| formula | space group | case | theory | remark | result | lab value |
|---|---|---|---|---|---|---|
| lithium aluminum telluride | R-3m, rhombohedral | - | PBE | - | Voigt–Reuss–Hill shear modulus 24.67 GPa; polycrystalline Young's modulus (Hill) 60.42 GPa; elastic stiffness constant C11 89.41 GPa; elastic stiffness constant C12 23.88 GPa; elastic stiffness constant C13 14.48 GPa; elastic stiffness constant C33 55.59 GPa | - |
| NaCl-type silver chloride | - | - | PBEsol | - | mean atomic volume 20.2 Å³/atom | volume = 21.33 Å³/atom (diffraction) |
| calcium titanium sulfide | P4mm, tetragonal | - | SevenNet-0 (machine-learned potential) | - | elastic stiffness constant C11 56.87 GPa; elastic stiffness constant C12 29.77 GPa; elastic stiffness constant C13 23.37 GPa; elastic stiffness constant C33 56.23 GPa; elastic stiffness constant C44 -96.43 GPa | - |
| monoclinic sodium hydroxide | - | [010] axis strained uniaxially by +3% | PET-OMAD-S (machine-learned potential) | without LO-TO splitting | top zone-centre optical mode 3661 cm⁻¹ | - |